Calculated properties

Task: estimate the MACE-MPA-0 (machine-learned potential) result for Al2Ga3P3Se3 (Pm).
Answer: mean atomic volume 23 Å³ per atom

Q: What does PET-OMat-S (machine-learned potential) give for Al3AsSb2 (P3m1) (at 0.5 GPa)?
A: The mean atomic volume is 28 Å³ per atom.

Task: estimate the GGA-PBEsol result for TaNb2Mo3 intermetallic (Cmmm).
Answer: mean atomic volume 16 Å³ per atom

Experiment gives TaV2 (Fd-3m) a volume of 15.29 Å³/atom (diffraction).
Task: estimate the HSEsol+SOC result for TaV2 intermetallic (Cmcm).
Answer: mean atomic volume 14 Å³ per atom

Task: estimate the GGA-PBEsol result for Pb3Ge2Si (Imm2).
Answer: mean atomic volume 31 Å³ per atom

Measurements on PdTe2 (P-3m1) find a volume of 23.90 Å³/atom (113 K, diffraction).
Q: What does r2SCAN+rVV10 give for 1T-PdTe2?
A: The mean atomic volume is 25 Å³ per atom.

Q: What does SevenNet-0 (machine-learned potential) give for Mg2Zn2SSe3 (P3m1)?
A: The mean atomic volume is 24 Å³ per atom.

As measured, TaO (Fm-3m) has a volume of 10.50 Å³/atom (diffraction).
Task: estimate the GGA-PBEsol result for the tantalum oxide TaO (P4/nmm).
Answer: mean atomic volume 11 Å³ per atom

Q: What does r²SCAN give for Sc2S3 (R-3)?
A: The mean atomic volume is 22 Å³ per atom.

Task: estimate the Tersoff (force field) result for SiGe (R3).
Answer: mean atomic volume 20 Å³ per atom

As measured, unstrained Pd (Fm-3m) has a volume of 14.75 Å³/atom (diffraction).
Task: estimate the MACE-MPA-0 (machine-learned potential) result for Pd (+1.2% uniaxial strain along [110]).
Answer: mean atomic volume 16 Å³ per atom

Q: What does GGA-PBEsol give for Hf2Sn intermetallic (I4/mcm)?
A: The mean atomic volume is 22 Å³ per atom.

Task: estimate the PET-OMAD-S (machine-learned potential) result for the sodium lithium calcium phosphide Na2Li2CaP2 (R-3m).
Answer: mean atomic volume 19 Å³ per atom

Q: What does revTPSS give for the nickel indium carbide Ni6In2C (Fm-3m)?
A: The mean atomic volume is 12 Å³ per atom.

Q: What does MACE-MPA-0 (machine-learned potential) give for KInCl3 (R3)?
A: The mean atomic volume is 34 Å³ per atom.

Q: What does r2SCAN-L give for the tantalum vanadium carbide TaV2C2 (R-3m)?
A: The mean atomic volume is 11 Å³ per atom.

Q: What does GGA-PBEsol give for Sr3Sc2O5S (P4/mmm) (+0.75% biaxial strain in the (001) plane)?
A: The mean atomic volume is 16 Å³ per atom.

Q: What does GGA-PBEsol give for Be3Zn3Se5Te (P3m1)?
A: The mean atomic volume is 20 Å³ per atom.

Task: estimate the r²SCAN result for the yttrium scandium germanide YSc3Ge4 (Cm).
Answer: mean atomic volume 20 Å³ per atom

When unstrained BAsO4 (I-4) is measured, the volume is 11.26 Å³/atom (diffraction).
Q: What does HSE give for cristobalite-type BAsO4 (I-4) (-1.2% biaxial strain in the (110) plane)?
A: The mean atomic volume is 11 Å³ per atom.

Q: What does HSE give for Ta4NbW intermetallic (Amm2)?
A: The mean atomic volume is 18 Å³ per atom.

Q: What does HSE give for the silver cadmium selenide Ag2CdSe4 (I4_1/a) (remark: doubtful: the cell's symmetry or starting geometry may have kept it from a lower structure)?
A: The mean atomic volume is 23 Å³ per atom.

Task: estimate the HSE result for ZrCo4Sn intermetallic (F-43m).
Answer: mean atomic volume 15 Å³ per atom

Task: estimate the r²SCAN result for TiCuAl intermetallic (Immm).
Answer: mean atomic volume 15 Å³ per atom